compound	space group	case	experiment	theory	remark	calculated band gap [eV]
SnSi2Ge3	I-4m2	(1 0 0) face, 6.1 Å film with H-terminated surfaces	-	optB86b-vdW	-	1.03
ZrGeO4	Pmn21	-	-	PBEsol	doubtful	4.03
Ge2Si	C2/m	(100) surface, 5.9 Å film, hydrogen-capped	-	r2SCAN	-	1.75
WCu5	P6322	(10-10) face, film thickness 11.7 Å	-	r2SCAN	-	0.00
ZrSSe	P3m1	sheet, 1 layer	bulk ZrSSe (alloy, P-3m1): band gap = 1.32 eV (optical absorption)	HSE06@PBE	-	1.51
Ga4AlPAs4	Imm2	-	-	PBEsol+D3	-	0.92
epsilon-FeSi	P213	-	band gap = 0.06 eV (cubic, approximate, below 100 K; gap closes at higher temperature)	PBEsol	doubtful: the gap is so narrow that the bands may be crossed or inverted	0.14
thortveitite-type Cd2As2O7	C2/m	-	-	HSE06@PBE	-	3.30
Si2CGe	Cm	(0 1 0) face, film thickness 3.4 Å	-	PBEsol	-	0.83
Co2Si	Pnma	(1 0 0) face, film thickness 9.6 Å	bulk Co2Si (Pnma): band gap = 0 eV (metallic, no gap)	r2SCAN	-	0.00
In5GaSe6	Cm	sheet, 2 layers	-	r2SCAN+D3(BJ)	-	1.49
BeAlB	-	film, in (110) orientation,, t ≈ 9 Å, outermost Al atoms replaced with Tl	-	PBEsol+D3	-	0.00